Formula  Space group  Case  observed  Theory  Remark  Result
SrSc4InON2  Cmcm, #63  -  -  r²SCAN  the magnetic order is undecided  maximum local magnetic moment 0.09 μ_B; magnetization 0.05 T; absolute spin polarisation at the Fermi level 23 %
BiSbF8  P-1, #2  -  -  derived from HSE06, and from the study of self-trapping (r²SCAN+rVV10, with the carrier's self-interaction removed), with any spin-orbit correction  -  computed energy gap, corrected for any spin-orbit coupling, minus the depth of the self-trapped electron state below the CBM 2.20 eV
BaSb2  P21/m, #11  -  -  r²SCAN  -  shear modulus of elasticity 16 GPa; elastic modulus (E) 41 GPa
Ba2CdHfO5  Pnma, #62  -  -  r²SCAN  -  density ρ 7.12 g/cc; E_hull (compound itself excluded from the hull) 58 meV/atom; E_coh per atom 5.74 eV atom⁻¹
Ta13O33  C2  -  -  r²SCAN  -  mean atomic volume 13.8 Å³ per atom
Zr11N12  R-3m, #166  -  -  r²SCAN  -  enthalpy of formation -1.74 eV atom⁻¹
V2W8Mo2O35  P-1, #2  -  -  DD-RSH-CAM with spin-orbit coupling  -  computed excess of the smallest direct bandgap over the fundamental bandgap at the DD-RSH-CAM level 0.22 eV
calcite-type InBO3  -  -  -  r²SCAN  -  area-averaged γ of the equilibrium crystal shape (ECS) 1.00 J/m²; proportion of the equilibrium particle surface occupied by the dominant facet type 75 %; particle flatness (Wulff model) 1.34; elongation of the equilibrium crystal habit 1; Wadell sphericity of the Wulff polyhedron 0.88; 5 nm particle formation energy -2.198 eV atom⁻¹
LiYMgSe3  C2/m, #12  -  -  r²SCAN+rVV10  -  static permittivity εs in the screened Coulomb potential of a point charge 17.7
CuCdBeAlTe4  I-4, #82  -  -  r²SCAN+rVV10  -  shear modulus of elasticity 25 GPa; elastic modulus (E) 66 GPa
Cs2AuF  Pnma  (101) surface  -  r²SCAN+rVV10  -  E_surf 0.25 J/m²
RbInHfO4  Pm, #6  -  -  r²SCAN  -  hydrogenic donor binding energy 79.0 meV; donor Bohr radius 8.8 Å; static permittivity εs in the screened Coulomb potential of a point charge 10.7
TmCrO4Cl  C2/m, #12  -  -  HSE06  4f levels left out  computed minimum direct band gap 2.69 eV
Na3CuAl4O8  P1, #1  -  -  HSE06  -  mean atomic volume 12.3 Å³ per atom
(As4SeS2)(As4S3)2  Cm, #8  -  -  an optimally tuned hybrid with spin-orbit coupling  -  computed band gap 3.01 eV
LiSrSb  Pnma, #62  -  volume 27.29 Å³/atom (diffraction)  r²SCAN  -  mean atomic volume 27.5 Å³ per atom
AgCu9Be5Si5Te20  I-4, #82  -  -  HSE06  -  computed band gap 1.42 eV
TaSiAs  P4/nmm, #129  -  -  r²SCAN  -  density ρ 9.77 g/cc; E_hull (compound itself excluded from the hull) -48 meV/atom; E_coh per atom 5.71 eV atom⁻¹; DOS(EF) 0.24 per eV per atom
Ca4Mg2Sb2S3 (01-12)  P-3m1, #164  -  -  r²SCAN+rVV10  -  E_surf 0.65 J/m²
K2HgCd2Te4  C2/c  -  -  r²SCAN+rVV10  -  magnetization M 0.00 μB/atom
BaCuTeF  P4/nmm, #129  -  -  r²SCAN  -  enthalpy of formation -2.15 eV atom⁻¹
CuTe  P63mc  -  -  HSE06  -  computed band gap 0.00 eV
NaNbS6  Cc  (021) surface  -  r²SCAN+rVV10  -  E_surf 0.26 J/m²
NaAlSnP2  R3m, #160  -  -  HSE06  -  computed minimum direct band gap 2.21 eV
SrScSbS  P4/nmm  -  -  r²SCAN  -  specific surface energy of the easiest face in its most favourable termination 0.41 J/m²; work function of the most stable termination of the lowest-energy surface 1.71 eV
K5Cu10Mg2Sb4Se2F7  I4/mmm, #139  -  -  r²SCAN  -  enthalpy of formation -1.47 eV atom⁻¹
Ba2ZrTiO6  Fm-3m, #225  -  -  DD-r²SCANH with spin-orbit coupling  -  difference between the lowest direct and fundamental band gaps (E_dir − Eg) in DD-r2SCANH 0.00 eV
CdAl3PbAs5 (010)  P1, #1  -  -  r²SCAN  -  E_surf 0.74 J/m²
Cu6InGe  P4/mmm, #123  -  -  r²SCAN  -  density ρ 9.03 g/cc; E_hull (compound itself excluded from the hull) 45 meV/atom; E_coh per atom 3.68 eV atom⁻¹; DOS(EF) 0.29 per eV per atom
KBa3CaB3N6  R-3m, #166  -  -  HSE06  -  enthalpy of formation -1.02 eV atom⁻¹
Ba3In2Sn2Cl2  P63/mmc, #194  -  -  r²SCAN+rVV10  -  K0 36 GPa
Sm4Cd2PdPtO12  R3, #146  -  -  derived from HSE06, and from the study of doping limits (r²SCAN, against HSE06's band edges)  -  width of the Fermi-level window between the doping limits 0.88 eV